Calculated properties

## orthorhombic SnTi2PbO6 [Amm2, no. 38], +3.6% biaxial strain in the (001) plane
r2SCAN results
remark: doubtful: two programs disagree under PBEsol
unit-cell edge length c: 8.456 angstrom

## orthorhombic Ni5Hf [Cmmm, no. 65], +3% biaxial strain in the (100) plane, other dimensions held
PBEsol results
lowest ω_opt(Γ) (< 0 if imaginary): 120.6 cm-1

## hexagonal AuPrSi [P63mc, no. 186]
PET-OMat-S (machine-learned potential) results
remark: doubtful
G_Hill: 41.67 GPa
VRH Young's modulus: 107.9 GPa
c11: 165.2 GPa
c12: 76.16 GPa
c13: 59.12 GPa
c33: 101.2 GPa

## cubic CoMn2Ge [F-43m, no. 216], +4.5% shear strain between [110] and [001]
r²SCAN+rVV10 results
remark: doubtful: the run may have ended in a false, metastable or unconverged electronic or spin state
net spin moment: 2.19 μB per atom
experiment: unstrained CoMn2Ge (F-43m): saturation moment per atom = 0.7475 μB (polycrystal, 5 K, SQUID)

## Sn2GePb2 [R-3m]
LDA results
remark: without LO-TO splitting
top zone-centre optical mode: 203 cm-1

## rhombohedral In2GaNaCl6 [R-3, no. 148]
LDA results
theoretical Eg^dir: 2.701 eV

## zinc-blende CdO, at 6 GPa
PBEsol results
volume: 15.5 Å³/atom
experiment: CdO (Fm-3m) at ambient pressure: volume = 12.94 Å³/atom (diffraction)

## tetragonal Al3Rh2Mn [P4/mmm, no. 123], +0.75% biaxial strain in the (001) plane
PBEsol+SOC results
DOS within ~0.2 eV of EF: 0.378 states/eV per atom
largest atomic spin magnetic moment: 2.241 μB
maximum absolute local orbital moment: 0.038 μB

## BaAg2Al3 [P6/mmm]
PBEsol results
volume: 20.9 Å³/atom

## tetragonal RhCaSi3 [I4mm, no. 107]
PET-OMAD-S (machine-learned potential) results
G_Hill: 34.78 GPa
VRH Young's modulus: 93.78 GPa
c11: 123.2 GPa
c12: 90.81 GPa
c13: 82.92 GPa
c33: 176.6 GPa

## monoclinic Ga2Se2S [Cm, no. 8]
Hartree-Fock results
bulk modulus B: 20 GPa

## rhombohedral Nb2ZrN3 [R32, no. 155]
MACE-MPA-0 (machine-learned potential) results
volume: 11.2 Å³/atom

## triclinic GaInZnTe3S [P1, no. 1]
r2SCAN results
highest phonon frequency at q = 0 for the cell used in the calculation: 301.6 cm-1
ΔE_mix vs. I-4 ZnInGaTe4 and I-4 ZnInGaS4: 25.99 meV per atom

## Cd4Sn2SeTe5 [P3m1]
MACE-MPA-0 (machine-learned potential) results
E_f: -0.34 eV per atom

## Cd2Si2P3Sb [C2]
PBEsol results
volume: 22.8 Å³/atom

## CsRbH2Se2 [Pm]
r2SCAN results
lattice parameter a: 4.817 angstrom
lattice constant b: 5.552 angstrom
unit-cell edge length c: 7.354 angstrom
mass per unit volume: 3.265 g/cm³
mean nearest-neighbour distance: 2.063 angstrom
angle between the a and c axes of the conventional cell: 102.0 degrees